Computed values

compound & space group & functional & remark & result & experiment \\
\hline
Co3Rh & P63/mmc & DFT-r2SCAN & - & formation energy from the elements 0.00 eV/atom & - \\
rubidium gallium bromide RbGaBr₃ & #225 & DFT-HSE06 & - & calculated smallest direct band-gap energy E_g,dir 1.73 eV & - \\
V₃Ru₂Rh₄Ga₃ intermetallic & #164 & DFT-r2SCAN & - & crystal density 9.97 g cm⁻³; cohesive energy E_c 5.29 eV/atom; D(E_F) 0.902 per eV per atom & - \\
cesium lead tin telluride Cs₂PbSnTe₄ & #121 & r²SCAN+rVV10 & - & formation energy from the elements -0.77 eV/atom & - \\
Co₂(AsO₄)F & #141 & a study of an altermagnet's splitting in HSE06 (with r²SCAN+U's k-mesh correction) & - & mean AM spin splitting at the HSE06 level 0.066 eV & - \\
K₂Se (potassium selenide) & #62 & r²SCAN+rVV10 & - & net magnetic moment μ 0.00 μ_B/atom & - \\
cesium silver bismuth chloride double perovskite & #225 & HSEsol & - & net magnetic moment μ 0.00 μ_B/atom & - \\
monoclinic GaAlO₃ & #12 & AFQMC on the volume (with the RPA's size correction and r²SCAN's curve) & - & equilibrium volume V_0 from auxiliary-field QMC 9.90 Å³ per atom; B_0 (AFQMC) 187 GPa & - \\
Mg2Ru3TaO12 & I41md & DFT-r2SCAN & - & max. atomic moment 1.41 μ_B; volume magnetization μ_0M 0.18 T & - \\
lithium manganese oxide LiMn₅O₈ & #12 & r²SCAN+U & - & crystal density 4.62 g cm⁻³ & - \\
yttrium copper beryllium silicide YCuBeSi₂ & #119 & DFT-PBE & - & calculated energy band gap 0.00 eV & - \\
Na₂CO₂(C₂O₄) & #12 & DFT-HSE06 & - & atomic volume 15.7 Å³ per atom & - \\
uranium neptunium chloride UNpCl₈ & #82 & r²SCAN+U & - & crystal density 4.87 g cm⁻³; decomposition energy ΔE_d (compound minus competing phases) -1 meV/atom & - \\
LiTbMgHg₄ intermetallic & #38 & DFT-r2SCAN & - & crystal density 10.96 g cm⁻³; decomposition energy ΔE_d (compound minus competing phases) 28 meV/atom; D(E_F) 0.31 per eV per atom & - \\
yttrium manganese tin oxide YMnSnO & #11 & DFT-r2SCAN & - & max. atomic moment 3.95 μ_B; volume magnetization μ_0M 0.00 T; modulus of the electron spin polarization P(E_F) 0.0 %; energy of the lowest non-ferromagnetic order relative to the ferromagnetic state -232 meV per magnetic atom & - \\
SrFeO₂F & #74 & a study of an altermagnet's splitting in HSE06 (with r²SCAN's k-mesh correction) & - & mean AM spin splitting at the HSE06 level 0.023 eV & - \\
manganese palladium oxide MnPdO₄ & #14 & r²SCAN+U+rVV10 & - & atomic volume 9.8 Å³ per atom & - \\
cesium barium antimonide CsBaSb & #62 & r²SCAN+rVV10 & - & calculated energy band gap 1.63 eV & - \\
lithium strontium osmium oxide Li₂SrOs₂O₇ & #139 & DFT-r2SCAN & - & crystal density 7.38 g cm⁻³; decomposition energy ΔE_d (compound minus competing phases) 24 meV/atom; cohesive energy E_c 5.23 eV/atom & - \\
Li₅BO₄ & #2 & a learned potential, on a structure that the potential relaxed and DFT didn't & - & volume after relaxation with a machine-learning interatomic potential instead of DFT 7.62 Å³ per atom; formation energy from a machine-learning potential on its own relaxed structure without DFT relaxation -2.328 eV/atom; ΔE_MLIP vs. competing phases (MLIP-relaxed, not DFT-relaxed) 77 meV/atom & - \\
PdSb2 & Pnnm & the RPA on formation and cohesion (on PBEsol's orbitals) & - & RPA-calculated E_form -0.37 eV/atom; cohesive energy E_coh from ACFDT-RPA 3.34 eV/atom & - \\
KLi4Eu2P4 & Immm & DFT-r2SCAN & - & net magnetic moment μ 1.18 μ_B/atom & - \\
Ta₅WPt₂ intermetallic & #115 & DFT-PBE & - & crystal density 17.81 g cm⁻³; cohesive energy E_c 7.86 eV/atom; D(E_F) 1.24 per eV per atom & - \\
rubidium neodymium oxide RbNdO₂ & #166 & DFT-r2SCAN & 4f levels left out & calculated energy band gap 3.87 eV & - \\
BaBiO₂I & #123 & r²SCAN+rVV10 & - & atomic volume 24.0 Å³ per atom & BaBiO2I (Cmcm): volume 24.69 Å³/atom (diffraction) \\
La₂YMn₃P₃O₃ & #67 & PBEsol+DMFT at 600 K & - & share of the density of states projected onto magnetic ions at the poorer edge of that gap 32 % & - \\
As₂Te₂S & #5 & rev-vdW-DF2 & - & atomic volume 27.9 Å³ per atom & - \\
NbVCo₄Zn₂ intermetallic & #123 & DFT-r2SCAN & - & atomic volume 12.3 Å³ per atom & - \\
K2NaTlP2 & Ibam & r²SCAN+rVV10 & - & net magnetic moment μ 0.00 μ_B/atom & - \\
Cs₂HgI₄ (cesium tetraiodomercurate(II)) & #4 & DFT-PBE & - & formation energy from the elements -1.07 eV/atom & - \\
Na₂TeO₃ (disodium tellurite) & #144 & DFT-PBE & - & crystal density 3.90 g cm⁻³; decomposition energy ΔE_d (compound minus competing phases) 49 meV/atom; cohesive energy E_c 3.76 eV/atom & - \\
sodium strontium rhenium oxide NaSr₂ReO₆ & #14 & G0W0 from r²SCAN & - & minimum direct band gap E_g (G0W0 on r2SCAN) 4.31 eV; E_g,dir − E_g (G0W0 on r2SCAN) 0.09 eV & - \\